{"formula": "ordered In0.4Ga0.6As", "sg": "C2", "case": "-1.2% uniaxial deformation along [100]", "xc": "PBEsol", "V/N [Å3/atom]": 24.6}
{"formula": "HgZnAsI", "sg": "P3m1", "xc": "PBEsol+D3(BJ)", "V/N [Å3/atom]": 27.9}
{"formula": "IrCo2Si6", "sg": "P-3m1", "xc": "r²SCAN", "V/N [Å3/atom]": 13.4}
{"formula": "CuAlNF", "sg": "P3m1", "xc": "BLYP", "V/N [Å3/atom]": 12.5}
{"formula": "B3 AlSb", "measured": "volume 28.86 Å³/atom (diffraction)", "xc": "PBE", "V/N [Å3/atom]": 30.1}
{"formula": "ordered Ba0.75Ca0.25MnO3", "sg": "R32", "xc": "PBE+U", "V/N [Å3/atom]": 12.3}
{"formula": "alpha-Zn3P2", "sg": "P42/nmc", "case": "+3% biaxial strain in the (100) plane", "measured": "unstrained Zn3P2 (P42/nmc): volume 18.59 Å³/atom (diffraction)", "xc": "PBEsol", "V/N [Å3/atom]": 18.7}
{"formula": "MgSn3O4", "sg": "Pm", "xc": "PBEsol", "V/N [Å3/atom]": 19.0}